Computed values

crystal; symmetry; system; theory; remark; result; observed
Pt₆FeV₂; P6̄2m; (101̄0) slab, 12.7 Å slab; PBEsol; "not the ground state; doubtful: the cells may be in different spin or electronic states, so their differences needn't come from the stated change"; WF 5.2 eV; -
RhTa₄Zr₄; I4/mmm; -; HSE12s; -; "D(E) averaged from about 0.4 eV below to about 0.4 eV above EF 0.972 states/eV per atom; energy of mixing ΔE_mix (reference states: Zr₈Rh and Ta₈Rh, both in space group I4/mmm) 208.9 meV/atom"; -
L12 TiCo3; Pm-3m; -; r2SCAN; doubtful; atomic volume 12 Å^3/atom; volume = 11.38 Å³/atom (diffraction)
Cr2Pd9Sb; P4/mmm; neutral Cr vacancy, 24-atom cell; HSE06; -; "D(E) averaged from about 0.4 eV below to about 0.4 eV above EF 0.569 states/eV per atom; spin polarization near EF 36.60 %; cell spin magnetic moment 8.931 μ_B; maximum spin magnetic moment on a single atom 3.718 μ_B"; -
Au₅Sr₄Ge₃; Cm; neutral He interstitial, vs. pure elements, 36 atoms/cell; MACE-MPA-0 (machine-learned potential); -; ΔEf 0.4 eV; -
pyrite-type GeN₂; Pa3̄; (001) slab, 4.7 Å slab; rev-vdW-DF2; -; computed minimum vertical band gap 1.327 eV; -
AlNi₈; I4/mmm; -; EAM (force field); -; bulk modulus K 177 GPa; -
RuMoTi₂; P4/mmm; neutral missing Ru atom, vs. pure elements, 32 atoms/cell; PET-OMat-S (machine-learned potential); -; ΔEf 3.1 eV; -
tetragonal WCaO₄; -; Mn dopant on a Ca site, 1-in-8 replacement; HSE06; -; "computed largest energy gap near the Fermi level 5.464 eV; computed energy gap between occupied and unoccupied states 5.464 eV; cell spin magnetic moment 5 μ_B; maximum spin magnetic moment on a single atom 4.610 μ_B"; -
CrInCs₂I₆; Fm3̄m; neutral missing In atom, 40-site supercell; r2SCAN; not the ground state; "average outward displacement of the defect's nearest neighbors 0.033 Å; maximum atomic displacement in the host lattice 0.175 Å"; -
ZrHfS₂Se₂; P2/m; neutral missing Hf atom (next to 2 S and 4 Se), vs. pure elements, 24 atoms/cell; rVV10; -; ΔEf 6.8 eV; -
ScZnIn; P63mc; neutral Sc vacancy, 36-atom cell, from the pure elements; vdW-DF2; doubtful: it includes the strain energy of another functional's geometry; ΔEf 1.5 eV; -
Al₃In₂Sb₅; I4̄m2; (100) slab, 6.7 Å slab; HISS; -; IP 5.3 eV; -
TlCs₂As; Amm2; -; PBEsol; -; atomic volume 42 Å^3/atom; -
Ga₂TeS; P6₃mc; -; rVV10; -; "elastic constant C13 12.69 GPa; elastic constant C33 39.84 GPa; elastic constant C44 7.36 GPa; polycrystalline Poisson's ratio ν (Hill average) 0.282"; -
GaAgMg₂S₄; I4̄2m; (100) slab, 5.7 Å slab; PBEsol; -; electron affinity 4.4 eV; -
Zn2SSe; Pmc21; neutral Zn vacancy (site 1 of 4), 32-atom cell; r2SCAN+D4; doubtful: the moment doesn't fit the electron count, so bands are partly filled on this k-mesh; "cell spin magnetic moment 1.362 μ_B; maximum spin magnetic moment on a single atom 0.224 μ_B"; -
Cr₄ZnCuS₈; I4̄m2; neutral missing Cr atom, 28-site supercell; PBEsol; -; "D(E) averaged from about 0.4 eV below to about 0.4 eV above EF 0.425 states/eV per atom; spin polarization near EF 77.95 %; cell spin magnetic moment 16.05 μ_B; maximum spin magnetic moment on a single atom 2.590 μ_B"; -
Bi₂CuTi₄; I4/mcm; -; MACE-MPA-0 (machine-learned potential); -; atomic volume 19 Å^3/atom; -
SrAgZnSi2; I-4m2; (100) surface, 8.5 Å film; HSE03; doubtful; WF 3.6 eV; -
TaW2Mo2; R-3m; (10-11) surface, 11.2 Å film; r2SCAN+SOC; -; WF 3.8 eV; -
Sr2Au3Ga6; P-62m; (10-10) surface, 6.8 Å film; HISS; -; D(E) averaged from about 0.2 eV below to about 0.2 eV above EF 0.305 states/eV per atom; -
GaPtV; Cmcm; W dopant on a vanadium site, 1-in-8 replacement; r2SCAN; -; "D(E) averaged from about 0.4 eV below to about 0.4 eV above EF 0.611 states/eV per atom; spin polarization near EF 2.96 %; cell spin magnetic moment 0.788 μ_B; maximum spin magnetic moment on a single atom 2.171 μ_B"; -
Ru₂TaTi; Cmmm; Ni dopant on a Ru site (site 1 of 2), 1-in-12 replacement; HSE06; doubtful: it includes the strain energy of another functional's geometry; substitutional energy 0.6 eV; -